Simulation summary

1. Nb2WReS8 in Pmm2: rVV10 bulk elastic modulus 56 GPa
2. VWS4 in C2/m: rVV10 average DOS within approximately ±0.4 eV of the Fermi level 0.526 states/eV per atom
3. ordered AlP₀.₂₅As₀.₇₅ in Amm2, #38: PET-OMAD-S (machine-learned potential) Debye temperature (elastic) 390.4 K
4. Co1 Fe3 Ni8 in Cmmm, #65, +0.5% biaxial strain parallel to (001): HSE06 magnetic moment per atom 1.49 μ_B/atom
5. wurtzite InN in P63mc, +3.38% shear strain between [1-100] and [11-20]: B3LYP calculated minimum vertical band gap 0.880 eV, ΔE vs. the undeformed cell 3.905 meV per atom, τ 2.244 GPa [expt.: unstrained InN (P63mc): band gap = 0.7 eV (photoluminescence)]
6. Cl4 Mg1 Mn1 in P2/m, #10: r2SCAN+rVV10+SOC max. atomic spin moment ms 4.521 μ_B, largest absolute orbital contribution to an atom's magnetic moment 0.001 μ_B
7. Ag2 Cu1 P1 S4 in Ama2, #40: DD-RSH-CAM calculated Eg 2.64 eV
8. Br1 Lu3 O4 in P4/mmm, #123: r²SCAN (remark: doubtful: the cell is unstable against strain in DFT) Voigt–Reuss–Hill shear modulus 26.52 GPa, VRH Young's modulus 70.21 GPa, elastic modulus C11 199.0 GPa, elastic modulus C12 69.97 GPa, elastic modulus C13 13.21 GPa, elastic modulus C33 83.50 GPa